{"formula": "ScCu2GaO4", "sg": "P-3m1", "case": "at 12 GPa", "xc": "r²SCAN", "unit-cell parameter a [Å]": 3.005, "lattice parameter c [Å]": 11.36, "density [g/cm3]": 5.718, "mean nearest-neighbour (NN) spacing [Å]": 1.861, "shortest bond length from O to its first coordination sphere [Å]": 1.803, "distance from oxygen to the furthest atom in its first coordination sphere [Å]": 1.987}
{"formula": "Cd3Hg3S2Se4", "sg": "P3m1", "xc": "r²SCAN", "unit-cell parameter a [Å]": 4.297, "lattice parameter c [Å]": 21.03, "density [g/cm3]": 6.513, "mean nearest-neighbour (NN) spacing [Å]": 2.609}
{"formula": "Sr2FeAuO6", "sg": "R-3", "xc": "GGA-PBEsol", "remark": "not the ground state", "unit-cell parameter a [Å]": 5.601, "lattice parameter c [Å]": 13.27, "density [g/cm3]": 7.243, "mean nearest-neighbour (NN) spacing [Å]": 2.028}
{"formula": "wurtzite CdSe", "sg": "P6_3mc", "case": "under biaxial strain of -1.5% in the (11-20) plane", "xc": "r²SCAN", "unit-cell parameter a [Å]": 4.314, "lattice parameter c [Å]": 6.978, "density [g/cm3]": 5.562, "mean nearest-neighbour (NN) spacing [Å]": 2.643, "shortest bond length from Se to its first coordination sphere [Å]": 2.643, "distance from selenium to the furthest atom in its first coordination sphere [Å]": 2.651, "experimental value": "unstrained CdSe (P63mc): a = 6.05 Å, density = 5.66 g/cm³"}
{"formula": "Zr3NiO", "sg": "Cmcm", "case": "-1% biaxial strain in the (001) plane", "xc": "r²SCAN", "unit-cell parameter a [Å]": 3.302, "cell length b [Å]": 10.84, "lattice parameter c [Å]": 8.851, "density [g/cm3]": 7.307, "mean nearest-neighbour (NN) spacing [Å]": 2.354, "shortest bond length from Ni to its first coordination sphere [Å]": 2.638}
{"formula": "BeZn3Te4", "sg": "P-4m2", "xc": "r²SCAN", "unit-cell parameter a [Å]": 4.237, "lattice parameter c [Å]": 12.05, "density [g/cm3]": 5.492, "mean nearest-neighbour (NN) spacing [Å]": 2.583, "shortest bond length from Te to its first coordination sphere [Å]": 2.504, "distance from tellurium to the furthest atom in its first coordination sphere [Å]": 2.637}
{"formula": "NaGaAs", "sg": "C2/m", "case": "at 3 GPa", "xc": "HSE", "unit-cell parameter a [Å]": 9.634, "cell length b [Å]": 3.924, "lattice parameter c [Å]": 7.031, "density [g/cm3]": 4.257, "mean nearest-neighbour (NN) spacing [Å]": 2.612, "shortest bond length from Na to its first coordination sphere [Å]": 2.859}
{"formula": "W2SnS3Se3", "sg": "Cm", "case": "under biaxial strain of -0.8% in the (001) plane", "xc": "r2SCAN+D3(BJ)", "unit-cell parameter a [Å]": 17.82, "cell length b [Å]": 3.322, "lattice parameter c [Å]": 6.651, "density [g/cm3]": 7.282, "mean nearest-neighbour (NN) spacing [Å]": 2.489, "shortest bond length from S to its first coordination sphere [Å]": 2.454}
{"formula": "tetragonal WO3", "sg": "P4/ncc", "case": "uniaxial strain ∥ [110]: -1.5%", "xc": "r²SCAN", "unit-cell parameter a [Å]": 5.163, "lattice parameter c [Å]": 7.982, "density [g/cm3]": 7.237, "mean nearest-neighbour (NN) spacing [Å]": 1.814, "shortest bond length from O to its first coordination sphere [Å]": 1.736, "distance from oxygen to the furthest atom in its first coordination sphere [Å]": 1.898, "experimental value": "unstrained WO3 (P21/c): density = 7.16 g/cm³ (specific gravity); unstrained WO3 (P4/ncc): a = 5.288, c = 7.863 Å (diffraction)"}
{"formula": "A15 Nb3Te", "xc": "r²SCAN", "unit-cell parameter a [Å]": 5.268, "density [g/cm3]": 9.229, "mean nearest-neighbour (NN) spacing [Å]": 2.712, "experimental value": "a = 5.261 Å"}
{"formula": "In4AlGaN6", "sg": "Pm", "case": "uniaxial strain ∥ [100]: +1%", "xc": "HSE", "unit-cell parameter a [Å]": 5.951, "cell length b [Å]": 3.368, "lattice parameter c [Å]": 8.301, "density [g/cm3]": 6.388, "mean nearest-neighbour (NN) spacing [Å]": 2.016, "shortest bond length from N to its first coordination sphere [Å]": 1.904}
{"formula": "MgIn2SnO6", "sg": "R3", "xc": "r²SCAN", "unit-cell parameter a [Å]": 5.382, "lattice parameter c [Å]": 14.30, "density [g/cm3]": 6.509, "mean nearest-neighbour (NN) spacing [Å]": 2.066, "shortest bond length from O to its first coordination sphere [Å]": 2.043, "distance from oxygen to the furthest atom in its first coordination sphere [Å]": 2.272}
{"formula": "MgTiZnGa", "sg": "Pmmm", "xc": "r²SCAN", "unit-cell parameter a [Å]": 3.819, "cell length b [Å]": 4.012, "lattice parameter c [Å]": 4.177, "density [g/cm3]": 5.379, "mean nearest-neighbour (NN) spacing [Å]": 2.769}
{"formula": "Cu3Al", "sg": "P63/mmc", "xc": "r²SCAN", "unit-cell parameter a [Å]": 5.163, "lattice parameter c [Å]": 4.178, "density [g/cm3]": 7.492, "mean nearest-neighbour (NN) spacing [Å]": 2.563}
{"formula": "SnGe9", "sg": "Cm", "xc": "r²SCAN", "unit-cell parameter a [Å]": 13.52, "cell length b [Å]": 4.077, "lattice parameter c [Å]": 9.990, "density [g/cm3]": 5.351, "mean nearest-neighbour (NN) spacing [Å]": 2.473, "interaxial angle β in the conventional cell [deg]": 119.4}
{"formula": "Sc2S3", "sg": "R-3c", "xc": "r²SCAN", "unit-cell parameter a [Å]": 6.453, "lattice parameter c [Å]": 17.62, "density [g/cm3]": 2.918, "mean nearest-neighbour (NN) spacing [Å]": 2.555, "shortest bond length from S to its first coordination sphere [Å]": 2.555, "distance from sulfur to the furthest atom in its first coordination sphere [Å]": 2.617, "experimental value": "Sc2S3 (Fddd): density = 2.91 g/cm³"}
{"formula": "GaAl7N8", "sg": "Cmmm", "case": "+1% biaxial strain in the (001) plane", "xc": "r²SCAN", "unit-cell parameter a [Å]": 5.800, "cell length b [Å]": 16.40, "lattice parameter c [Å]": 2.863, "density [g/cm3]": 4.519, "mean nearest-neighbour (NN) spacing [Å]": 2.027, "shortest bond length from Al to its first coordination sphere [Å]": 2.004}
{"formula": "Ti3Ga", "sg": "Pmmn", "xc": "r²SCAN", "unit-cell parameter a [Å]": 4.626, "cell length b [Å]": 5.476, "lattice parameter c [Å]": 5.125, "density [g/cm3]": 5.457, "mean nearest-neighbour (NN) spacing [Å]": 2.723}
{"formula": "CoNiGeSi3", "sg": "R3m", "xc": "r²SCAN", "unit-cell parameter a [Å]": 3.813, "lattice parameter c [Å]": 18.81, "density [g/cm3]": 5.775, "mean nearest-neighbour (NN) spacing [Å]": 2.303, "shortest bond length from Ni to its first coordination sphere [Å]": 2.341, "distance from nickel to the furthest atom in its first coordination sphere [Å]": 2.476}
{"formula": "RhCu4", "sg": "I4/m", "xc": "r²SCAN", "unit-cell parameter a [Å]": 5.706, "lattice parameter c [Å]": 3.687, "density [g/cm3]": 9.879, "mean nearest-neighbour (NN) spacing [Å]": 2.520, "mean nearest-neighbour (NN) distance of copper for a coordination number of 12 [Å]": 2.569}
{"formula": "cubic GaN", "case": "uniaxial strain ∥ [111]: +0.75%", "xc": "r²SCAN", "unit-cell parameter a [Å]": 4.514, "density [g/cm3]": 6.048, "mean nearest-neighbour (NN) spacing [Å]": 1.953, "shortest bond length from Ga to its first coordination sphere [Å]": 1.953, "distance from gallium to the furthest atom in its first coordination sphere [Å]": 1.959, "mean ε_trans [%]": -0.128, "experimental value": "unstrained GaN (cubic, F-43m): a = 4.5 Å; unstrained GaN (zincblende, F-43m): density = 6.095 g/cm³"}
{"formula": "Cu3As", "sg": "Pm-3m", "xc": "HSE", "unit-cell parameter a [Å]": 4.593, "density [g/cm3]": 4.550, "mean nearest-neighbour (NN) spacing [Å]": 2.297, "experimental value": "Cu3As (domeykite, I-43d): density = 7.93 g/cm³ (calculated from X-ray cell)"}
{"formula": "InGa6As5Sb2", "sg": "Imm2", "case": "at 1.5 GPa", "xc": "r²SCAN", "unit-cell parameter a [Å]": 4.112, "cell length b [Å]": 4.120, "lattice parameter c [Å]": 40.74, "density [g/cm3]": 5.540, "mean nearest-neighbour (NN) spacing [Å]": 2.501, "shortest bond length from Ga to its first coordination sphere [Å]": 2.461}
{"formula": "Rb2PdHg2Cl8", "sg": "C2/m", "xc": "r²SCAN", "unit-cell parameter a [Å]": 11.55, "cell length b [Å]": 6.845, "lattice parameter c [Å]": 9.898, "density [g/cm3]": 4.328, "mean nearest-neighbour (NN) spacing [Å]": 2.489, "interaxial angle β in the conventional cell [deg]": 109.4, "experimental value": "a = 11.462 Å (on the paper's own axes)"}